{"formula": "Cd2SSe", "sg": "I4_1/amd", "case": "-1.5% biaxial strain in the (001) plane", "xc": "HSE06", "calculated band-gap energy [eV]": 0.58}
{"formula": "Hf2ZrLiN", "sg": "P4/mmm", "xc": "PET-OMat-S (machine-learned potential)", "lowest zone-centre optic mode frequency (negative when imaginary) [cm^-1]": 112.6}
{"formula": "La6Cu2SiGeSe14", "sg": "P3", "case": "-3.6% uniaxial strain along [1-100]", "xc": "PET-MAD-S 1.6 (machine-learned potential)", "V/N [A^3/atom]": 25.5}
{"formula": "InGa3P2Sb2", "sg": "P3m1", "case": "+3% biaxial strain in the (0001) plane", "xc": "PET-OMat-S (machine-learned potential)", "lowest zone-centre optic mode frequency (negative when imaginary) [cm^-1]": 36.81}
{"formula": "KBC", "sg": "P-6m2", "xc": "LDA", "formation energy per atom [eV per atom]": 0.13}
{"formula": "TiZrGe", "sg": "Pmm2", "xc": "SevenNet-0 (machine-learned potential)", "formation energy per atom [eV per atom]": -0.64}
{"formula": "rhombohedral bismuth triselenide", "sg": "R-3m", "case": "+2.4% uniaxial strain along [11-20]", "measured": "unstrained Bi2Se3 (R-3m): volume 28.38 Å³/atom (diffraction)", "xc": "optB88-vdW", "V/N [A^3/atom]": 29.7}
{"formula": "Ra4BiP3H4", "sg": "R3m", "xc": "AM05+SOC", "CBM effective mass [m₀]": 0.87}
{"formula": "Sc3RuAg2", "sg": "P4/mmm", "case": "+1% uniaxial strain along [001]", "xc": "HSE06", "calculated band-gap energy [eV]": 0.00}
{"formula": "CsSnSb", "sg": "P3m1", "xc": "TM", "V/N [A^3/atom]": 40.1}
{"formula": "CdInPS", "sg": "R3m", "xc": "PBEsol", "V/N [A^3/atom]": 25.1}
{"formula": "TaPt2Cu", "sg": "Pmmm", "xc": "PBEsol", "speed of sound (shear waves, polycrystal) [km/s]": 2.393, "Debye temperature from elastic constants [K]": 326.3}